crystal  space group  case  theory  result  measured
trigonal CaMg2N2  P-3m1, #164  -  r2SCAN+rVV10  ρ 2.98 g/cm3; decomposition energy ΔE_d (compound minus competing phases) -56 meV per atom; cohesion energy 4.12 eV per atom  -
SrMgSn2O6  R-3  -  DFT-r2SCAN  magnetic moment 0.0 μB/atom  -
tetragonal Y2Zn4HfO4S5  P-4m2, #115  (001) slab  DFT-r2SCAN  γ_surf 0.8 J/m²  -
monoclinic GeSi17C18  Pm, #6  (010) slab  HSE06, as a correction to r2SCAN+rVV10  HSE06 ionization potential 6.28 eV; HSE06 electron affinity 3.17 eV  -
rhombohedral Fe3Co3As  R-3m, #166  -  DFT-PBEsol  modulus of rigidity (G) 59 GPa; E-modulus 151 GPa  -
Ni2RuRe3O11F  P-1  -  DFT-r2SCAN  heat of formation -1.5 eV per atom  -
orthorhombic MgAl2O4  Imma, #74  -  r2SCAN+U  V/N 9 A^3/atom  MgAl2O4 (Fd-3m): volume = 9.45 Å³/atom (diffraction)
cubic Th16Au17In15  I-43m, #217  -  DFT-r2SCAN  V/N 27 A^3/atom  -
tetragonal SrLaAlGeN4  I-4, #82  -  DFT-HSE06  V/N 14 A^3/atom  -
monoclinic Lu3TaO7  P2_1/c, #14  -  DFT-r2SCAN  bulk modulus B_0 167 GPa  -
cubic AlVO4  I-43d, #220  -  a learned potential, on slabs that it relaxed and DFT didn't  mean surface energy γ of the equilibrium morphology (slabs relaxed by ML force field, not by DFT) 0.89 J/m²; Wulff area fraction of the main facet family from slabs relaxed with a machine-learning potential but not with DFT 53 %; equilibrium crystal shape (ECS) flatness (slabs relaxed by ML potential, not DFT) 1; equilibrium morphology elongation (slabs optimised with an ML potential, not with DFT) 1; sphericity of the equilibrium crystal shape from slabs relaxed with a machine-learning potential rather than DFT 0.95  -
LaIr2Si2  I4/mmm  (105) surface  DFT-r2SCAN  γ_surf 1.6 J/m²  -